First-principles data

Q: What does WC give for MgPbSn2Te4 (P2/m) (remark: without LO-TO splitting)?
A: The ω_max(Γ) is 183 cm-1.

Q: What does DFT (PBEsol) give for Y6MoO12 (R-3) (remark: without LO-TO splitting)?
A: The ω_max(Γ) is 747 cm-1.

Q: What does DFT (PBEsol) give for GePt6Ta (P4/mmm) (remark: without LO-TO splitting)?
A: The ω_max(Γ) is 179 cm-1.

Q: What does r2SCAN+D3(BJ) give for urea phase IV (CH4N2O) (at 2 GPa) (remark: without LO-TO splitting)?
A: The ω_max(Γ) is 3598 cm-1.

Task: estimate the SevenNet-l3i5 (machine-learned potential) result for Ca6Al2O (Fm-3m) (remark: without LO-TO splitting).
Answer: ω_max(Γ) 269 cm-1

Q: What does SevenNet-l3i5 (machine-learned potential) give for H2Mg3Pb (Cmcm) (remark: doubtful: it relaxed to a cell whose proportions differ from the given one's by over 8%; without LO-TO splitting)?
A: The ω_max(Γ) is 1046 cm-1.

Q: What does MACE-MPA-0 (machine-learned potential) give for Li2ScInS4 (P2221) (remark: without LO-TO splitting)?
A: The ω_max(Γ) is 388 cm-1.

Q: What does DFT (PBEsol) give for AlLaO (P4/nmm) (remark: without LO-TO splitting)?
A: The ω_max(Γ) is 453 cm-1.

Task: estimate the hybrid DFT (HSE06) result for magnesium boron nitride (Mg3BN3) (P4/mmm) (remark: without LO-TO splitting).
Answer: ω_max(Γ) 1797 cm-1

Q: What does PET-MAD-S 1.6 (machine-learned potential) give for As2Bi3Ca3PS3 (Cm) (remark: without LO-TO splitting)?
A: The ω_max(Γ) is 253 cm-1.

Task: estimate the PET-OMat-S (machine-learned potential) result for Al2CoMnPt2Ti2 (P-4m2) (remark: without LO-TO splitting).
Answer: ω_max(Γ) 378 cm-1

Q: What does DFT (PBEsol) give for KBaP (F-43m) (remark: without LO-TO splitting)?
A: The ω_max(Γ) is 178 cm-1.

Task: estimate the WC result for Ca2CdH6 (I4/mmm) (remark: without LO-TO splitting).
Answer: ω_max(Γ) 1377 cm-1

Q: What does PET-OMat-S (machine-learned potential) give for CoMn (Pm-3m) (remark: without LO-TO splitting)?
A: The ω_max(Γ) is 264 cm-1.

Q: What does GFN1-xTB (tight binding) give for In4AlP4Sb (R3m) (remark: without LO-TO splitting)?
A: The ω_max(Γ) is 372 cm-1.

Task: estimate the DFT (PBEsol) result for GaN2Y (P-3m1) (remark: without LO-TO splitting).
Answer: ω_max(Γ) 618 cm-1

Task: estimate the SevenNet-l3i5 (machine-learned potential) result for F6IrSn (R-3) (remark: without LO-TO splitting).
Answer: ω_max(Γ) 524 cm-1

Task: estimate the DFT (PBEsol) result for AgAsCdS4 (I-4) (remark: without LO-TO splitting).
Answer: ω_max(Γ) 394 cm-1

Q: What does rVV10 give for C2H6N10O2 (P-1) (at 6 GPa) (remark: without LO-TO splitting)?
A: The ω_max(Γ) is 3097 cm-1.

Task: estimate the DFT (LDA) result for AsKSr (P4/nmm) (remark: without LO-TO splitting).
Answer: ω_max(Γ) 166 cm-1

Task: estimate the MACE-MPA-0 (machine-learned potential) result for AlPSe2Te2 (P1) (remark: without LO-TO splitting).
Answer: ω_max(Γ) 368 cm-1

Q: What does DFT (PBEsol) give for Ca2Rh2Zn (Immm) (remark: without LO-TO splitting)?
A: The ω_max(Γ) is 238 cm-1.

Task: estimate the rev-vdW-DF2 result for HfSnSe4 (P-3m1) (+2% biaxial strain in the (0001) plane, other dimensions held) (remark: without LO-TO splitting).
Answer: ω_max(Γ) 243 cm-1

Task: estimate the DFT (PBEsol) result for KRbSZn (F-43m) (remark: without LO-TO splitting).
Answer: ω_max(Γ) 129 cm-1

Task: estimate the DFT (PBEsol) result for Au2CNPb4Rh2 (I4/mmm) (remark: without LO-TO splitting).
Answer: ω_max(Γ) 919 cm-1

Task: estimate the r2SCAN+D3(BJ) result for C10H12N2O8S2 (P-1) (at 1 GPa) (remark: without LO-TO splitting).
Answer: ω_max(Γ) 3276 cm-1

Task: estimate the PET-OMat-S (machine-learned potential) result for Ag7In (Fm-3m) (remark: without LO-TO splitting).
Answer: ω_max(Γ) 153 cm-1

Q: What does DFT (PBEsol) give for InNiSb (F-43m) (remark: without LO-TO splitting)?
A: The ω_max(Γ) is 163 cm-1.

Task: estimate the DFT (PBEsol) result for Ag2Ta3 (I4/mmm) (remark: without LO-TO splitting).
Answer: ω_max(Γ) 183 cm-1

Q: What does SevenNet-l3i5 (machine-learned potential) give for CrSbF6 (R-3) (remark: without LO-TO splitting)?
A: The ω_max(Γ) is 520 cm-1.

Task: estimate the SevenNet-0 (machine-learned potential) result for YAG (Y3Al5O12) (Ia-3d) (remark: without LO-TO splitting).
Answer: ω_max(Γ) 827 cm-1
When it is measured, the highest zone-centre phonon is 857 cm⁻¹ (garnet, powder, 300 K, Raman spectroscopy).

Q: What does DFT (PBEsol) give for Y8Te3Se (Amm2) (remark: without LO-TO splitting)?
A: The ω_max(Γ) is 206 cm-1.